First-principles data

| Formula | Symmetry | System | Method | Theoretical band-gap energy [eV] | measured |
|---|---|---|---|---|---|
| CsIF | I4/mmm | - | PBE0 | 3.60 | - |
| LiAg2TaSe4 | I-4 | [100] axis strained uniaxially by -1.5% | SCAN0 | 2.88 | - |
| Lu6TeO12 | R-3 | - | HSE12 | 5.13 | - |
| Cr2HfVN4 | R3m | - | PBEsol+DMFT | 0.00 | - |
| Ge4SSe3 | Pm | [010] axis strained uniaxially by +2% | GW (G₀W₀@PBE) | 1.37 | GeS0.25Se0.75 (alloy, Pnma): band gap 1.27 eV (nanostructure, diffuse reflectance) |
| HfPt3 | Pm-3m | constrained to the CrPt3 lattice | PBEsol | 0.00 | - |
| SiGe | P-4m2 | +0.5% (100) biaxial strain | PBEsol | 0.27 | Si0.5Ge0.5 (alloy, amorphous): optical gap 1.43 eV (film, hydrogenated a-Si,Ge:H, about 50 at.% Ge, magnetron sputtered, Tauc plot) |
| MnGaAl2 | I4/mmm | - | HSE12s | 0.00 | - |